formula  space group  theory  atomic volume [Å³ per atom]  observed
YGa2  P6/mmm  DFT-PBEsol  20.2  volume 21.10 Å³/atom (diffraction)